Simulation summary

compound	space group	case	theory	remark	result	measured
Zr₂TiS₃Se₃	R3	-0.5% uniaxial strain along [11-20]	HSE06+D3	-	computed minimum direct energy gap 1.481 eV; strain energy per atom 0.268 meV per atom; uniaxial tensile stress (negative in compression) -0.602 GPa	-
SnGe₅SeTe₅	Cm	-1.5% uniaxial strain along [001]	HSE06 hybrid DFT	-	computed minimum direct energy gap 0.756 eV	-
B₆NP₄As	P3m1	-	WC	-	computed minimum direct energy gap 0.242 eV	-
SiBiTe3	R-3	-	HSE06+D3	-	computed minimum direct energy gap 1.359 eV	band gap 0.25 eV (infrared absorption edge)
SrGaAlS4	P4/nbm	-	SCAN0	-	computed minimum direct energy gap 5.100 eV	-
Cs₂GaH₄F	P4/mmm	-	DFT (PBEsol)	-	computed minimum direct energy gap 1.481 eV	-
KLi₂LaBr₆	R3	-	HSE06 hybrid DFT	-	computed minimum direct energy gap 5.740 eV	-
Ag2SnCl6	R-3	-	RS-DDH	-	computed minimum direct energy gap 4.074 eV	-
Hg2Cd6S7Se	P3m1	-1% biaxial strain in the (11-20) plane	r2SCAN meta-GGA	-	computed minimum direct energy gap 0.698 eV	-
FeGaO4	I41md	-0.8% biaxial strain in the (001) plane	HSE06 hybrid DFT	-	computed minimum direct energy gap 1.264 eV; largest single-site spin moment (m_max) 2.619 μ_B	-
BiTe₂Cl₄	P-1	-	HSE06+D3	-	computed minimum direct energy gap 1.829 eV	-
PBr₅	P4/nmm	-	HSE06+D3(BJ)	-	computed minimum direct energy gap 0.759 eV	-
C₈H₁₈N₂Te₄	C2/m	+1.5% biaxial strain in the (100) plane, other dimensions held	TASK	-	computed minimum direct energy gap 1.646 eV	-
stannite Cu₂CdSnTe₄	-	+2.4% biaxial strain in the (110) plane, other dimensions held	HSE06 hybrid DFT	-	computed minimum direct energy gap 0.467 eV	-
NaLaTi2O6	R3	-	HSE06 hybrid DFT	-	computed minimum direct energy gap 3.907 eV; directional harmonic mean hole mass ⟨1/mh*⟩⁻¹ 2.332 m_0	-
PdNb₂O₆	C2/m	-	PBE0	doubtful: a missing or small moment may come from starting with too little spin, or none	computed minimum direct energy gap 2.864 eV	-